DFT results

r2SCAN+rVV10, for the best-conducting or the mean polarisation predicts that GaHfNBr in Pmmn has a lowest plasmon excitation energy (polarization-averaged or polarized along the best-conducting direction) of 2.63 eV.

r2SCAN+rVV10 predicts that BaZn2Sb2 (101) in Pnma has an ionisation energy of 3.4 eV.

r2SCAN meta-GGA gives Y11Fe12C18 in Pmm2 (remark: the magnetic order is undecided) a maximum local magnetic moment of 1.98 μ_B, a μ0M of 0.45 T, an absolute DOS spin polarization at EF of 13 % and a FM stabilisation energy against the most favourable competing order of 1 meV per magnetic atom.

r2SCAN meta-GGA predicts that Rb2Zn3Te4 in Ibam has a magnetic moment of 0.0 μB/atom.

r2SCAN+U gives CaFeF5 in P21/c a volume of 14 A^3/atom. In the lab, CaFeF5 (P21/c) shows a volume of 14.11 Å³/atom (diffraction).

r2SCAN+U predicts that Cu3Fe4AuO8 in R-3m has a maximum local magnetic moment of 3.99 μ_B, a μ0M of 0.00 T and a FM stabilisation energy against the most favourable competing order of -9 meV per magnetic atom.

r2SCAN meta-GGA gives Ge2AsSe in R-3m a magnetic moment of 0.0 μB/atom.

r2SCAN+D4 predicts that Ga4O3(AsO4)2 in P1 has a computed band gap Eg of 2.8 eV.

HSE06 hybrid DFT predicts that KCu2VO4 in Pmn21 has a volume of 18 A^3/atom.

r2SCAN meta-GGA predicts that TiNb2C3 in Immm has a shear modulus of 215 GPa and an E of 519 GPa.

HSE06 hybrid DFT gives Mg4Zn5V6O24 in I-4 a computed smallest direct gap of 4.72 eV, a volumetric mass density of 4.14 g/cm3 and a formation energy ΔEcp relative to the most competing phases of 32 meV per atom.

r2SCAN meta-GGA predicts that KBaIn2Nb4O12 in R-3m has a computed band gap Eg of 0.0 eV.

r2SCAN meta-GGA gives ScAlO3 in P63cm a ΔHf of -3.6 eV atom⁻¹.

r2SCAN+rVV10 predicts that La2BiTe3 (001) in P-4m2 has a surface energy σ of 0.5 J m-2.

r2SCAN meta-GGA gives CsBaSb in P-62m a ΔHf of -0.9 eV atom⁻¹.

TASK gives TiGe2O6 in P42/mnm a computed band gap Eg of 2.4 eV.